[HSE] Fe2Ni2Pd3 in C2/m: calculated band gap = 0.0 eV
[r2SCAN+rVV10] monoclinic TeSe₂ in C2, No. 5: calculated band gap = 0.8 eV
[HSE] tetragonal LaSnOSe₂ in P4/nmm, No. 129: calculated band gap = 0.0 eV
[HSE] monoclinic Zn₃V₂O₈ in C2/c, No. 15: calculated band gap = 4.6 eV [experiment: Zn3V2O8 (Cmce): band gap 2.96 eV (powder, UV-vis absorption edge with integrating sphere)]
[r²SCAN] hexagonal Nb₅Ga₄ in P6₃/mcm, No. 193: calculated band gap = 0.0 eV
[HSE] monoclinic Sr₂Cu₂NpS₅ in C2/m, No. 12: calculated band gap = 1.6 eV
[r2SCAN+rVV10] TlBiGeS3 in P21/m: calculated band gap = 0.8 eV
[HSE] tetragonal Cs₃Tl₂I₂Br₅ in I4/mmm, No. 139: calculated band gap = 0.0 eV